Formula & Symmetry & Case & expt. & Functional & Remark & Result \\
\hline
SrRuTeO6 & P312 & - & - & MACE-MPA-0+D3(BJ) (machine-learned potential) & - & elastic constant C44 36.78 GPa; Hill-averaged Poisson ratio 0.307; polycrystalline P-wave velocity 5.125 km s⁻¹; vt (polycrystal) 2.706 km s⁻¹; Debye temperature ΘD from the average sound velocity 369.9 K \\
BaLa2Fe & R3m & - & - & GGA-PBEsol & - & DOS within ~0.2 eV of EF 0.931 states/eV per atom; ⟨vF⟩ 2.392 10⁵ m/s \\
Ba3HfTi2O9 & P-3m1 & - & - & MACE-MPA-0 (machine-learned potential) & - & K0 164 GPa \\
lanthanum nitride & P63/mmc & - & - & GGA-PBEsol & - & theoretical energy gap 0.18 eV \\
In3GaSb2As6 & P3m1 & - & - & r2SCAN meta-GGA & - & crystal density 5.338 g/cm³; mean nearest-neighbour (NN) spacing 2.626 Å; cell length a 4.576 Å; cell parameter along the c axis 19.00 Å; average distance from the Sb site to its 4 nearest neighbors 2.652 Å \\
MgTiO3 & C2/m & - & MgTiO3 (R-3): highest zone-centre phonon = 714 cm⁻¹ (powder, 293 K, Raman spectroscopy) & PET-OMAD-S (machine-learned potential) & without LO-TO splitting & highest Γ-point phonon frequency 831 1/cm \\
Sr3Mg3N2Sb2 & Fmmm & - & - & HSE06 hybrid DFT & doubtful: the cell and its end members may not have kept one structure & excess enthalpy over a mechanical mixture of Pm-3m Sr3NSb and Pm-3m Mg3NSb 83.76 meV per atom \\
MgZn3O4 & P-43m & - & - & r2SCAN meta-GGA & - & frequency of the lowest Γ-point optical mode (negative values denote imaginary frequencies) 134.9 1/cm \\
VRh3 & Pm-3m & - & - & GGA-PBEsol & - & elastic constant C44 219.8 GPa; Hill-averaged Poisson ratio 0.243; polycrystalline P-wave velocity 6.827 km s⁻¹; vt (polycrystal) 3.978 km s⁻¹; Debye temperature ΘD from the average sound velocity 555.4 K \\
γ-TiCu & - & +1.5% isotropic strain within the (110) plane & - & r2SCAN meta-GGA & - & DOS within ~0.2 eV of EF 0.588 states/eV per atom; ⟨vF⟩ 3.907 10⁵ m/s; strain energy 5.298 meV per atom; mean in-plane normal stress in the tension-positive convention 3.809 GPa \\
NaInS2 & P-3m1 & - & NaInS2 (R-3m): band gap = 2.3 eV & SCAN & - & theoretical energy gap 2.47 eV \\
NaICl & P1 & - & - & HISS & - & K0 10 GPa \\
SrCuFeB2 & I-4m2 & - & - & GGA-PBEsol & - & DOS within ~0.2 eV of EF 0.593 states/eV per atom; spin polarisation near the Fermi level 5.14 %; maximum spin magnetic moment on a single atom 0.224 μB \\
Zr2CS MAX phase & P63/mmc & +1.5% biaxial strain in the (10-10) plane & unstrained Zr2CS (211 MAX phase, hexagonal, P63/mmc): band gap = 0 eV (metallic, no gap) & DFT-LDA & - & theoretical energy gap 0.00 eV \\
Zr2Ti2PbSb & I4mm & - & - & GGA-PBEsol & - & average volume per atom 20.5 Å3/atom \\
NbCoSi & P4/nmm & - & - & DFT-LDA & - & DOS within ~0.2 eV of EF 0.444 states/eV per atom \\
CdBe2S2Se & C222 & - & - & r2SCAN meta-GGA & doubtful & mh* (harmonic average over directions) 0.486 mₑ \\
Sc4ZrC4 & I4/m & - & - & GGA-PBEsol & - & resistivity ρ at 300 K 61.0 μΩ·cm \\
Ru6Zn4SiGe & C2/m & - & - & optB88-vdW & doubtful: it includes the strain energy of another functional's geometry & excess enthalpy over a mechanical mixture of Cmmm Ru3Zn2Si and Cmmm Ru3Zn2Ge 2.169 meV per atom \\
BeHg2Se3 & Cmc21 & - & - & HSE06 hybrid DFT & - & average volume per atom 24.4 Å3/atom \\
LaNaO2 & R-3m & - & - & HSE06 hybrid DFT & - & crystal density 4.030 g/cm³; mean nearest-neighbour (NN) spacing 2.217 Å; cell length a 3.753 Å; cell parameter along the c axis 19.65 Å; average distance from the Na site to its 2 nearest neighbors 2.140 Å \\
InAl2P2Sb & Imm2 & - & - & AFQMC & - & cohesive energy 3.722 eV/atom \\
WRh2Cu & I4/mmm & - & - & PET-OMat-S (machine-learned potential) & - & average volume per atom 13.9 Å3/atom \\
MgPb4Se2S3 & Imm2 & - & - & GGA-PBEsol & - & mh* (harmonic average over directions) 0.249 mₑ; highest phonon frequency at q = 0 for the cell used in the calculation 255.8 1/cm \\
PdF4 & Fdd2 & +1.6% biaxial strain in the (001) plane & unstrained PdF4 (Fdd2): volume = 12.57 Å³/atom (diffraction) & r2SCAN meta-GGA & - & average volume per atom 12.6 Å3/atom \\
Mg6S5 & C2/m & - & - & PET-MAD-S 1.6+D3(BJ) (machine-learned potential) & without LO-TO splitting & highest Γ-point phonon frequency 360 1/cm \\
Ti3CoIr2Al6 & Cmmm & at 5 GPa & - & PET-OMAD-S (machine-learned potential) & - & average volume per atom 13.9 Å3/atom \\
B2 MgLa & - & - & - & r2SCAN meta-GGA & - & electron-phonon coupling constant λ 0.632; mean free path le of conduction electrons at 300 K 2.903 nm \\
Na2SnZrS4 & P2/m & - & - & GGA-PBEsol & - & heat of formation -1.23 eV/atom \\
YFCl2 & P63/mmc & - & - & vdW-DF3-opt1 & - & average volume per atom 20.7 Å3/atom \\
CaYPt2 & P4/mmm & under uniaxial strain of +1.5% in the [001] direction, other dimensions fixed & - & MS0 & - & DOS within ~0.2 eV of EF 0.433 states/eV per atom; strain energy 2.077 meV per atom; stress along the uniaxial loading direction (positive for tension) 1.815 GPa \\
Fr6H2BrCl3 & Cm & - & - & r2SCAN meta-GGA & - & electron effective mass 0.44 mₑ \\